DFT results

PET-OMat-S (machine-learned potential) gives Bi substituting for Te (next to 2 Cd and 2 Hg) in Cd5Hg3Se6Te2 (P1) (1 in 4) a ΔE_sub of 1.43 eV.

PBEsol predicts that tetragonal Cs2AgBiI2Br4 (I4/mmm, tetragonal) has a ΔE_f of -1.18 eV per atom.

HSE06 predicts that Ga(Al) (next to 4 Al and 8 Pt) in monoclinic Pt4CuAl3 (C2/m, monoclinic) (1 out of 12) has a mean density of states in a window of roughly ±0.4 eV centred on E_F of 0.178 states/eV per atom.

PBEsol gives SrPtCu4 (P-6m2) a mean density of states in a window of roughly ±0.4 eV centred on E_F of 0.288 states/eV per atom.

PBEsol+D3 gives orthorhombic Cd2HgS3(100) (Cmc21, orthorhombic) (d_slab = 6.2 Å) an ionisation energy of 5.92 eV.

HSE06 gives Sb(P) (next to 2 Al and 2 B) in monoclinic AlB2P2As (C2, monoclinic) (1 out of 12) a calculated largest energy gap near the Fermi level of 1.194 eV and a calculated ε(lowest unoccupied) − ε(highest occupied) of 1.194 eV.

r²SCAN predicts that monoclinic LaAuGa2 (C2/m, monoclinic) has a mean density of states in a window of roughly ±0.4 eV centred on E_F of 0.429 states/eV per atom.

r²SCAN gives trigonal IrCoPbO6 (P-31m, trigonal) a ΔE_f of -0.96 eV per atom.

HSE06 predicts that Pd(Mo) in wolframite-type MgMoO4 (1 out of 4) has a length of lattice vector a of 4.653 Å, a unit cell dimension b of 5.662 Å, a c lattice constant of 4.972 Å, a ⟨d⟩ from the doped site to its 4 NNs of 1.947 Å and a volumetric strain based on volume per atom of 0.582 %.

PET-OMat-S (machine-learned potential) gives a potassium-on-rubidium substitution (site 1 of 2) in Mo3Rb2As3 (P-6m2, no. 187) (1 in 8) a ΔE_sub of 0.05 eV.

GAM predicts that Ge substituting for As (next to 4 Al) in InAl3As2Sb2 (P3m1) (1 in 8) has a ΔE_sub of 0.93 eV.

r2SCAN+SOC predicts that monoclinic LaPdCuSn2(100) (P21/m, monoclinic) (d_slab = 9.1 Å) has a mean density of states in a window of roughly ±0.2 eV centred on E_F of 0.604 states/eV per atom.

HSE12 predicts that orthorhombic YNiGa (Pnma, orthorhombic) has a calculated band gap of 0.00 eV.

HSE06 gives Zn(Mg) in tetragonal MgZr2In (P4/mmm, tetragonal) (1 out of 8) (remark: doubtful: it includes the strain energy of another functional's geometry) a ΔE_sub of -0.35 eV.

Hartree-Fock gives a neutral Ti-on-Cr antisite in Cr3GaTiSe8 (R3m) (26-atom cell) a net spin magnetization integrated over the cell of 16 μB and a largest local magnetic moment (spin contribution) of 3.215 μB.

PBEsol gives tetragonal ThPt2(100) (I4/mmm, tetragonal) (d_slab = 4.1 Å) (remark: doubtful) a mean density of states in a window of roughly ±0.2 eV centred on E_F of 0.435 states/eV per atom.

LDA predicts that AuHS (Aem2) (remark: doubtful: it includes the strain energy of another functional's geometry) has a ΔE_f of -0.16 eV per atom.

HSE06 gives Lu(Mg) in wurtzite-stannite MgCu2SiS4 (1 out of 4) (remark: doubtful: it includes the strain energy of another functional's geometry) a ΔE_sub of 0.66 eV.

r²SCAN gives a (101) thin film of Hf3Zn2In (~12 Å thick ({301} of the parent tetragonal lattice), outermost Zn replaced by Ag) a mean density of states in a window of roughly ±0.2 eV centred on E_F of 0.897 states/eV per atom.

r²SCAN predicts that tetragonal Na5AsO4Te (P4/nmm, tetragonal) has an electron band mass of 0.35 mₑ.

PBEsol predicts that orthorhombic TaPt2(001) (Pnma, orthorhombic) (d_slab = 12.8 Å) has a vacuum work function of 4.23 eV.

r2SCAN+SOC gives the (100) surface of VAu3 (P4/nmm) (6.2 Å film) a mean density of states in a window of roughly ±0.2 eV centred on E_F of 0.540 states/eV per atom.

rev-vdW-DF2 predicts that S substituting for Se in La5GaSe4 (I4/m) (1 in 12) has a mean density of states in a window of roughly ±0.4 eV centred on E_F of 0.434 states/eV per atom.

r²SCAN predicts that rhombohedral Mn2Bi3(0001) (R-3c, rhombohedral) (d_slab = 8.7 Å) has a surface energy of 0.79 J m-2.

SevenNet-0 (machine-learned potential) gives the (110) surface of Pd4In3Al (P4/mmm) (11.1 Å film) a surface energy of 0.67 J m-2.

r²SCAN predicts that neutral V(Mg) in cubic Mg4AlNbO8 (F-43m, cubic) (56-atom host supercell) has a mean outward relaxation of the nearest neighbours around the defect of 0.136 Å and a greatest distance moved by any host atom of 0.180 Å.

MACE-MPA-0 (machine-learned potential) predicts that Pt(Ni) in rhombohedral Pd3Ni3In14 (R3m, rhombohedral) (1 out of 6) has a ΔE_sub of -0.98 eV.

r²SCAN gives hexagonal V2WB6(10-10) (P6/mmm, hexagonal) (d_slab = 9.0 Å) a surface energy of 2.63 J m-2.

r²SCAN predicts that Li substituting for Ge in TaGe2 (P3212) (1 in 18) has a mean density of states in a window of roughly ±0.4 eV centred on E_F of 0.281 states/eV per atom.

r²SCAN gives S(O) in tetragonal BaCu2O4 (I41/a, tetragonal) (1 out of 16) a ΔE_sub of 1.96 eV.

r2SCAN+D3(BJ) gives clinopyroxene MgGeO3 (C2/c, monoclinic) a calculated largest energy gap near the Fermi level of 3.487 eV and a calculated ε(lowest unoccupied) − ε(highest occupied) of 3.487 eV. In experiments on MgGeO3 (Pbca), the optical gap is 5.68 eV (polycrystal, 295 K, diffuse reflectance).

PBEsol predicts that LiNbIrAl (F-43m) has a ΔE_f of -0.65 eV per atom.